Simulation summary

Formula	Space group	System	Method	Remark	Result	lab value
Na$_{2}$Pb$_{2}$Te$_{3}$	R-3m	-	DFT (r2SCAN)	without LO-TO splitting	top zone-centre optical mode 182 cm-1	-
SrZn$_{2}$Sb$_{2}$	P-3m1	element: Sr	a learned potential, harmonic, on a structure that the potential relaxed and DFT didn't	-	lowest Γ-point optical phonon frequency from a machine-learned potential (negative if imaginary) 48 cm-1; maximum phonon frequency at Γ from a machine-learned interatomic potential (no NAC) 175 cm-1; phonon ω$_{min}$ over cell-doubling q (ML potential, < 0 if imaginary) 16 cm-1; wavenumber of the largest imaginary mode from a machine-learned force field (written as negative, 0 if absent) 0 cm-1; highest phonon wavenumber calculated with a machine-learning force field 191 cm-1; MLIP-predicted mean phonon wavenumber 117 cm-1	-
CaNiAs	P6$_{3}$/mmc	-	DFT (r2SCAN)	-	mean imaginary relative permittivity ε″ due to interband transitions in the 800–2500 nm range 14.0; ⟨σ$_{abs}$⟩/V over the 700–1350 nm band for a small sphere in H₂O 6.3 μm² per μm³; ⟨σ$_{abs}$⟩/V over the 400–700 nm band for a small sphere in H₂O 31.4 μm² per μm³	-
TlIBr2	R-3m	-	DD-r2SCANH with spin-orbit coupling	-	difference between the lowest direct and fundamental band gaps (E$_{dir}$ − E$_{g}$) in DD-r2SCANH 0.34 eV	-
Bi$_{3}$O$_{2}$SCl$_{3}$	Pm	-	r2SCAN+rVV10	-	magnetic moment 0.00 μ_B/atom	-
LuBi$_{2}$O$_{4}$I	P4/mmm	-	DFT (r2SCAN)	-	crystal density 8.95 g/cc; formation energy with respect to competing phases -30 meV/atom; atomization energy per atom 4.75 eV/atom	-
SbI$_{3}$	C2/m	-	r2SCAN, of the electrons alone	-	refractive index anisotropy (Δn) 0.519; index of refraction 2.476	SbI3 (R-3): size of the birefringence = 0.46 (single crystal, at 700 nm, 295 K, uniaxial negative), refractive index = 2.78 (at 589 nm, 298 K)
TlBiTe$_{2}$	R-3m	-	r2SCAN+rVV10	-	volume 34.7 Å³/atom	-
LiVMo$_{3}$O$_{12}$	P1	-	hybrid DFT (HSE06)	-	theoretical VBM–CBM gap 3.36 eV	-
CaAu$_{2}$	I4/mmm	wavelength: 633, thickness: 10	DFT (PBE)	-	smallest eigenvalue of the plasma frequency tensor 4.16 eV; spectral width of the transparent region above the lowest plasmon frequency 0.00 eV; 633 nm reflectivity 62 %; LSPR quality factor −ε′/ε″ (λ = 633 nm) 0.04; lightness L* 85; a* (+ red, − green) -9	-
Li2BaGe	Pmmn	-	r2SCAN+rVV10	-	volume 24.7 Å³/atom	-
TlRa$_{2}$TaO$_{6}$	Fm-3m	-	DD-r2SCANH with spin-orbit coupling	-	theoretical VBM–CBM gap 4.10 eV	-
Co$_{2}$ZnSi	Fm-3m	-	DFT (r2SCAN)	-	highest magnetic moment on any atom 0.63 μ_B; μ_0M_s 0.00 T; magnitude of the spin polarization at the Fermi level 0.0 %; energy of the lowest non-ferromagnetic order relative to the ferromagnetic state -30 meV per magnetic atom	-
TaO$_{2}$Br	Cmcm	-	r2SCAN+rVV10	-	formation enthalpy -2.53 eV/atom	-
KSc$_{2}$AsTe$_{2}$	P-3m1	-	DFT (r2SCAN)	-	volume 27.9 Å³/atom	-
spinel CdAl$_{2}$Se$_{4}$	-	-	hybrid DFT (HSE06)	-	theoretical VBM–CBM gap 2.42 eV	CdAl2Se4 (I-4): optical gap = 2.95 eV (assuming a direct transition, at room temperature, by optical transmittance and reflectance, on a single crystal)
RbTa(PO$_{4}$)$_{2}$	R-3	-	DFT (r2SCAN)	-	volume 15.5 Å³/atom	-
Rb$_{2}$KScCl$_{6}$	Fm-3m	-	r2SCAN+rVV10	-	volume 30.9 Å³/atom	-
LaHg$_{2}$I$_{3}$	Cmcm	-	r2SCAN+rVV10	-	formation enthalpy -1.09 eV/atom	-
InHS$_{2}$	Pmn2$_{1}$	-	r2SCAN, of the electrons alone, at long wavelengths	-	index of refraction 2.584; refractive index anisotropy (Δn) 0.087	-
LuOsB$_{2}$	Pnma	-	DFT (r2SCAN)	-	formation enthalpy -0.69 eV/atom	-
K$_{3}$Li$_{2}$Bi$_{4}$	I4/mmm	-	r2SCAN+rVV10	-	magnetic moment 0.00 μ_B/atom	-
TlReO$_{4}$	P-4	-	DFT (r2SCAN)	-	formation enthalpy -1.65 eV/atom	-
ordered Sr$_{0.5}$Ca$_{0.5}$SeS	C2	-	HSE06+D3	-	theoretical VBM–CBM gap 1.79 eV	-